First-principles data

crystal  symmetry  system  theory  remark  result  measured
monoclinic La1 Nb2 O6  C2/m  (1 1 0) slab, 11.0 Å thick film  PBEsol  doubtful: the reference from which the result counts may be unsound  surface energy per unit area 0.76 J m⁻²  -
monoclinic S9 Se1 Sn4 Ti1  Cm  ultrathin sheet, 1 monolayer  PET-OMat-S+D3(BJ) (machine-learned potential)  -  cleavage energy 0.33 J m⁻²  -
orthorhombic scandium orthoniobate  Pnc2  germanium substitutional on niobium, on 1 of 8 sublattice sites  SCAN+rVV10  doubtful: it includes the strain energy of another functional's geometry  substitution energy 6.68 eV  -
wurtz-stannite Cu2HgSiS4  -  -  r²SCAN  -  volume 19.2 Å3/atom  -
cubic In6 Zr1  Fm-3m  magnesium substitutional on indium, on 1 of 24 sublattice sites  PBEsol  -  near-Fermi-level density of states (DOS, window half-width ≈ 0.4 eV) 0.512 states/eV per atom  -
monoclinic Cu9 Hf2 Sc1  C2/m  gold substitutional on copper (site 3 of 3), on 1 of 27 sublattice sites  r²SCAN+SOC  doubtful: it includes the strain energy of another functional's geometry  substitution energy -0.35 eV  -
rhombohedral I6 Li2 Se1  R-3  ultrathin sheet, 2-layer  PBEsol+D3(BJ)  -  calculated direct band gap 1.689 eV  -
monoclinic Ba2 Cd2 Cu2 S5  C2/m  (1 0 0) slab, 19.9 Å thick film  BEEF-vdW  doubtful: it includes the strain energy of another functional's geometry  surface energy per unit area 0.51 J m⁻²  -
hexagonal Ca1 Ga1 Ni2  P63/mmc  -  HISS  -  near-Fermi-level density of states (DOS, window half-width ≈ 0.2 eV) 0.431 states/eV per atom  -
rhombohedral potassium hexafluoroarsenate(V)  R-3m  (11-20) slab, 7.5 Å thick film  WC  -  EA 4.79 eV  -
hexagonal Ag1 Hf6 Sb2  P-62m  (10-10) slab, 13.3 Å thick film  r²SCAN  -  surface energy per unit area 1.74 J m⁻²  -
tetragonal Al2 Ga1 In2 N5  I-4m2  neutral antisite gallium on the aluminum sublattice, 50-site supercell, all Δμ = 0 relative to the elemental phases  HSE06  doubtful: it includes the strain energy of another functional's geometry  defect formation enthalpy ΔHf 1.81 eV  -
MnCN2  R-3m  O substituting for N, 1 in 16  PBEsol  -  substitution energy -0.53 eV  -
CaC2N2S2  C2/c  Y substituting for Ca, 25% Y  r²SCAN+D3(BJ)-ATM  -  calculated largest eigenvalue gap in the neighborhood of the Fermi level 3.181 eV; calculated HOMO-LUMO energy gap ΔEHL 0.000 eV  -
monoclinic Ir1 K2 O4  C2/m  (0 0 1) slab, 17.4 Å thick film  r²SCAN  -  calculated energy gap 0.00 eV  -
LuScHfO5  Cmc21  Cl substituting for O (site 2 of 5), 1 in 20  optPBE-vdW  -  net spin magnetic moment per cell 0.999 μB; maximum spin magnetic moment on a single atom 0.135 μB  -
cubic Ga1 Ge1 Nb6  Pm-3  -  HSE06  -  calculated energy gap 0.00 eV  -
tetragonal Ge1 La1 N1 Pd1  P4/nmm  (1 0 0) slab, 5.9 Å thick film  HSE06  doubtful: it includes the strain energy of another functional's geometry  surface energy per unit area 1.11 J m⁻²  -
rhombohedral Mn3 S8 Y3  R-3m  neutral manganese-site vacancy (4-fold site), 28-site supercell, all Δμ = 0 relative to the elemental phases  PBEsol  not the ground state  defect formation enthalpy ΔHf 1.51 eV  -
cubic Ag1 S2  Pa-3  (0 0 1) slab, 12.2 Å thick film  r²SCAN  -  WF 5.32 eV  -
hexagonal thallium(I) orthoborate  P63/m  neutral thallium-site vacancy, 28-site supercell, all Δμ = 0 relative to the elemental phases  PBEsol  -  defect formation enthalpy ΔHf 1.34 eV  -
TeO3  C2/m  -  rVV10  -  calculated energy gap 1.66 eV  TeO3 (VF3-type rhombohedral (phase I, beta-TeO3), R-3c): band gap = 3.25 eV (powder)
cubic dititanium carbide  -  -  r²SCAN  -  near-Fermi-level density of states (DOS, window half-width ≈ 0.4 eV) 0.489 states/eV per atom  -
orthorhombic Cl3 Rb1 Sr1  Pnma  (0 0 1) slab, 7.6 Å thick film  SOGGA  doubtful: it includes the strain energy of another functional's geometry  surface energy per unit area 0.25 J m⁻²  -
tetragonal Ca1 Mg1 Y1 Zn1  P4mm  (1 1 0) slab, 7.6 Å thick film  LDA  -  near-Fermi-level density of states (DOS, window half-width ≈ 0.2 eV) 1.024 states/eV per atom  -
monoclinic lanthanum titanium trioxide  C2/m  (0 0 1) slab, 17.5 Å thick film  LDA  -  near-Fermi-level density of states (DOS, window half-width ≈ 0.2 eV) 0.371 states/eV per atom  -
monoclinic As1 In3 Sb2  C2/m  (1 0 0) slab, 9.1 Å thick film  PET-MAD-S 1.6 (machine-learned potential)  -  surface energy per unit area 0.29 J m⁻²  -
orthorhombic Al3 As5 B2  Imm2  (1 0 0) slab, 5.6 Å thick film  HISS  -  EA 5.12 eV  -
hexagonal Sb3 Zr5  P63/mcm  neutral zirconium-site vacancy (5-fold site), supercell size: 32 atoms, chemical potential limit: Zr-rich  LDA  doubtful: it includes the strain energy of another functional's geometry  defect formation enthalpy ΔHf 1.38 eV  -
monoclinic C3 Cs1 N3 Ni1 S3  P21/c  -  optB88-vdW  -  maximum spin magnetic moment on a single atom 1.412 μB  -
Pb4SSeTe2  R-3m  Cl substituting for Se, 1 in 4  PET-OMAD-S (machine-learned potential)  -  substitution energy -0.46 eV  -
Ga3 In3 S1 Se5  -  zinc substitutional on gallium (next to 1 In, 2 S and 1 Se) in a sheet, on 1 of 9 sublattice sites  r²SCAN+rVV10  -  net spin magnetic moment per cell 1 μB; maximum spin magnetic moment on a single atom 0.139 μB  -